Computed values

formula, space group, system, method, remark, volume [Å3/atom], expt.
KScHf₂O₆ (potassium scandium hafnium oxide), Pmm2, -, LAK, -, 14.2, -
ordered Cd₀.₇₅Zn₀.₂₅O, P6̄m2, -, DFT-LDA, -, 13.9, -
LaIn₂Sn intermetallic, P4/mmm, -, r2SCAN meta-GGA, -, 27.3, -
AlGaNAs, P3m1, -2% (0001) biaxial strain, r2SCAN meta-GGA, -, 16.0, -
CaC₂-II, -, -, r2SCAN meta-GGA, -, 16.2, CaC2 (P-1): volume = 16.32 Å³/atom (diffraction)
PtNi₃Si₄ (platinum nickel silicide), Pm, -1% (001) biaxial strain, GFN1-xTB (tight binding), doubtful: it relaxed to a cell whose proportions differ from the given one's by over 8%, 14.4, -
cotunnite-type SnCl2, Pnma, -, rev-vdW-DF2, -, 25.9, volume = 26.49 Å³/atom (diffraction)
δ-TiH₂, -, at a pressure of 4.5 GPa, rev-vdW-DF2, -, 6.9, TiH2 (Fm-3m) at ambient pressure: volume = 7.42 Å³/atom (diffraction)
BaAl2TiO6, P4/mmm, -, SevenNet-l3i5 (machine-learned potential), -, 10.5, -
C54-TiSi₂, -, -, DFT (PBE), -, 14.2, volume = 14.14 Å³/atom (diffraction)
HfTiV₂Si₄ (hafnium titanium vanadium silicide), Pm, -, PET-OMat-S (machine-learned potential), -, 14.6, -
InAlAsSb, Pmm2, -, DFT (PBEsol), -, 28.5, -
h-FeYO₃, P6₃/mmc, -, MACE-MPA-0 (machine-learned potential), not the ground state, 13.2, FeYO3 (Pnma): volume = 11.19 Å³/atom (diffraction)
fluorite-type CuAl₂, -, -2% (001) biaxial strain, r2SCAN meta-GGA, -, 15.3, unstrained CuAl2 (I4/mcm): volume = 14.96 Å³/atom (diffraction)
BiSbTe₃, C2/m, "ordered, space group C2/m, 56% unlike pairs", MACE-MPA-0+D3(BJ) (machine-learned potential), -, 32.8, -
TaCoAl₄ intermetallic, R3̄m, -, PET-OMat-S (machine-learned potential), -, 17.0, -
HfSi₃O₈, C2, -, DFT (PBEsol), -, 18.0, -
CoPtNi₆Si₈ (cobalt platinum nickel silicide), Pm, at a pressure of 2.5 GPa, PET-OMat-S (machine-learned potential), -, 12.3, -
TiNbSi₄ (titanium niobium silicide), Pmma, -4.5% (001) biaxial strain, PET-OMat-S (machine-learned potential), -, 14.1, -
Ba₂ZrTiO₆ (barium zirconium titanium oxide), Pmm2, +1.5% axial strain in the [001] direction, r2SCAN meta-GGA, -, 14.1, -
Mg2Sn2STe3, Pmmm, -, DFT (PBEsol), -, 26.6, -
ordered Sn₀.₂Si₀.₃Ge₀.₅, Imm2, -2% (001) biaxial strain, GFN1-xTB (tight binding), -, 24.4, -
ordered WSe₁.₂₅S₀.₇₅, Cm, -, GFN1-xTB (tight binding), -, 18.1, -
TiSi₂O₆, C222, -, SevenNet-l3i5 (machine-learned potential), -, 16.0, -
LiNO₃, R3̄c, -, DFT (PBE), -, 10.0, -
face-centered cubic Mo, -, -, DFT (PBEsol), -, 15.5, Mo (Im-3m): volume = 15.59 Å³/atom (diffraction)
ordered Mg₀.₇₅Zn₀.₂₅O, Pm3̄m, +2% (001) biaxial strain, DFT-LDA, -, 9.6, -
BaSr₂Sn₃O₉ (barium strontium tin oxide), P4/mmm, -, DFT (PBE), -, 14.5, -
GaIn₄PAs₄, R3m, -, DFT (PBEsol), -, 26.5, -
W₂MoSi₆ (tungsten molybdenum silicide), C222, +0.5% (010) biaxial strain, DFT (PBEsol), -, 13.4, -
Ga₃As₂Bi, I4̄m2, -, DFT (PBE), -, 26.7, -
BiBaO₂I, Cmcm, -, PBE+D4, -, 25.7, volume = 24.69 Å³/atom (diffraction)